Simulation summary

rutile SnO₂ [P4₂/mnm] (+1.5% biaxial strain in the (100) plane, other dimensions held) was studied in PBEsol, where its calculated VBM–CBM gap equals 0.54 eV. Experiment gives unstrained SnO2 (P42/mnm) a band gap of 3.5 eV (approximate). Within PBEsol+SOC, Fe3PbGe2 [P-6m2] is found to have a calculated VBM–CBM gap of 0.00 eV. Zr₃AgZn₂ [P4/mmm] (+1.6% biaxial strain in the (001) plane, other dimensions held) was studied in r2SCAN+rVV10, where its calculated VBM–CBM gap equals 0.00 eV. Within LDA, Ga₅AlPSb₅ [P3m1] (on the lattice of Ga5AlPAs5) is found to have a calculated VBM–CBM gap of 0.00 eV. Within HSE06, RbTaF₃ [Pm3̄m] (-2.25% biaxial strain in the (001) plane, other dimensions held) is found to have a calculated VBM–CBM gap of 0.00 eV. NaCuC₂ [P4/mmm] (+1% uniaxial strain along [100], other dimensions held) was studied in evGW0@r2SCAN, where its calculated VBM–CBM gap equals 2.28 eV. Cd₃HgZn₃Se₇ [R3m] was studied in HSE06, where its calculated VBM–CBM gap equals 1.06 eV. Within r2SCAN, Na₂LiSbSe₄ [I4̄] (on the lattice of Na2LiPSe4) is found to have a calculated VBM–CBM gap of 1.60 eV. Within r2SCAN, Ag3AuTeSe [R3] (+1.6% biaxial strain in the (0001) plane) is found to have a calculated VBM–CBM gap of 0.71 eV. Within HSE06, LaAl₂Ge₂ [P3̄m1] is found to have a calculated VBM–CBM gap of 0.00 eV. In experiments on it, the band gap is 0 eV (a metal, no gap). Within HSE06, Li2Ga2SeTe3 [C2] is found to have a calculated VBM–CBM gap of 2.63 eV. Within HISS, Zr2PdBi3 [P-4m2] is found to have a calculated VBM–CBM gap of 0.00 eV. Within HSE06, Cs₂SeI₄ [I4/mmm] (+1.2% biaxial strain in the (001) plane) is found to have a calculated VBM–CBM gap of 2.58 eV. Zr3In2Ga [P4/mmm] was studied in HSEsol, where its calculated VBM–CBM gap equals 0.00 eV. MgCdZn₄O₆ [Pmm2] was studied in DD-RSH-CAM, where its calculated VBM–CBM gap equals 3.45 eV. Within HSE06, La₂Bi [I4/mmm] is found to have a calculated VBM–CBM gap of 0.00 eV. Within rev-vdW-DF2, Mg3Hf2TiIr3Al3 [Imm2] is found to have a calculated VBM–CBM gap of 0.93 eV. ordered Ba₀.₇₅Sr₀.₂₅C₂ [C2] (+3.6% shear strain between [100] and [010]) was studied in DD-RSH-CAM+SOC, where its calculated VBM–CBM gap equals 4.85 eV. Within WC, ordered Cd₀.₅Zn₀.₅Se [Cm] is found to have a calculated VBM–CBM gap of 0.85 eV. Measurements on Cd0.5Zn0.5Se (alloy, F-43m) find a band gap of 2.1 eV (experimental value quoted from Adachi's 2009 compilation). InMgF₃ [Pm3̄m] was studied in GW (G₀W₀@r2SCAN), where its calculated VBM–CBM gap equals 5.16 eV. CaPtWO₆ [P312] was studied in HSE06, where its calculated VBM–CBM gap equals 3.61 eV. Within HSE06, Na₄PdPtSe₄ [Cm] is found to have a calculated VBM–CBM gap of 1.49 eV. InAl₅N₄Sb₂ [R3] was studied in r2SCAN, where its calculated VBM–CBM gap equals 0.00 eV. Within HSE12s, LuPdP [Amm2] is found to have a calculated VBM–CBM gap of 0.00 eV. SrSbNO₂ [Ima2] was studied in evGW@r2SCAN, where its calculated VBM–CBM gap equals 1.39 eV. Within r2SCAN+D3(BJ)-ATM, rhombohedral Ba₂BiSbO₆ is found to have a calculated VBM–CBM gap of 2.35 eV. Within r2SCAN, anatase HfO₂ [I4₁/amd] (-1% uniaxial strain along [001]) is found to have a calculated VBM–CBM gap of 4.99 eV. In experiments on HfO2 (phase not stated), the band gap is 5.6 eV (approximate, gate dielectric). zircon (ZrSiO₄) (+1% biaxial strain in the (110) plane) was studied in vdW-DF2, where its calculated VBM–CBM gap equals 4.52 eV. Measurements on unstrained ZrSiO4 (I41/amd) find a band gap of 7.1 eV (estimate from synchrotron-excited luminescence spectra). SrLi₂O₂ [I4₁/amd] was studied in BEEF-vdW, where its calculated VBM–CBM gap equals 3.21 eV. KGeNO [Pmmn] was studied in PBEsol, where its calculated VBM–CBM gap equals 1.53 eV. Within DD-RSH-CAM, SrAl₄S₇ [C2/c] (+2% uniaxial strain along [010], other dimensions held) is found to have a calculated VBM–CBM gap of 4.68 eV. Within HSE06, Ti₂CoAl₃ [R3̄m] is found to have a calculated VBM–CBM gap of 0.00 eV.